Calculated properties

formula	symmetry	case	experimental value	functional	remark	result
monoclinic Ni3PdGe4	Pm	-	-	LAK	doubtful: it includes the strain energy of another functional's geometry	formation energy -0.15 eV atom⁻¹
Zr2HfTiO8	Immm	-1.6% biaxial strain in the (001) plane	-	PET-MAD-S 1.6+D3(BJ) (machine-learned potential)	-	mean atomic volume 11.8 Å^3/atom
monoclinic Cd2HgZn2S5	Cm	-	-	Stillinger-Weber (force field)	without LO-TO splitting	top zone-centre optical mode 450 cm-1
tetragonal Fe6GeSi	P4/mmm	biaxial ε∥ = +2%, (001) plane	-	r2SCAN meta-GGA	-	net magnetization 1.91 μB/atom
CdMnS2	Cm	-	-	DFT (PBE)	-	net magnetization 1.25 μB/atom
MnP-type PtSi	-	(001) plane strained biaxially by -3.6%, remaining dimensions unchanged	-	SevenNet-l3i5 (machine-learned potential)	-	E(ε) − E(0) 47.53 meV atom⁻¹; half-trace of the in-plane stress tensor (compression negative) -15.31 GPa
β-InSe	-	biaxial ε∥ = -3%, (0001) plane	unstrained InSe (P63/mmc): highest zone-centre phonon = 226.7 cm⁻¹ (single crystal, Raman)	PET-OMAD-S+D3(BJ) (machine-learned potential)	without LO-TO splitting	top zone-centre optical mode 244 cm-1
monoclinic Ge4S2SeTe	Pm	-	-	HSE06@PBE	-	computed energy band gap 0.98 eV
trigonal Hf3SSe5	P3m1	1 GPa	-	PBE0	-	computed energy band gap 1.52 eV
monoclinic AuAlSSe	Cc	-	-	PET-MAD-S 1.6+D3(BJ) (machine-learned potential)	-	formation energy -0.73 eV atom⁻¹
orthorhombic Ga3AlP4	Amm2	1.5 GPa	-	DFT (PBEsol)	-	lattice constant a 3.830 Å; lattice constant b 7.659 Å; lattice parameter c 10.82 Å; density 3.766 g/cc; mean nearest-neighbour distance 2.343 Å; minimum first-shell coordination distance d_min of P 2.342 Å
tetragonal TiWO5	I4mm	6 GPa	-	DFT-LDA	-	mean atomic volume 16.3 Å^3/atom